Simulation summary

optB88-vdW gives Ta2O5 [Cmmm] a relative energy E_rel (reference: I4/mmm structure) of -191.7 meV per atom.
r2SCAN gives CaGeO3 perovskite [Pnma] a mean atomic volume of 10.4 Å^3/atom. Measurements on it find a volume of 10.32 Å³/atom (diffraction).
PET-OMAD-S (machine-learned potential) predicts that hexagonal BaI2 has a compression modulus of 24 GPa.
LDA gives wurtzite AlN [P63mc] (-0.8% biaxial strain in the (0001) plane) (remark: without LO-TO splitting) a maximum zone-center phonon frequency (no LO-TO splitting) of 739 cm-1. Experiment gives AlN (F-43m) a highest zone-centre phonon of 646 cm⁻¹ (film, infrared spectroscopic ellipsometry).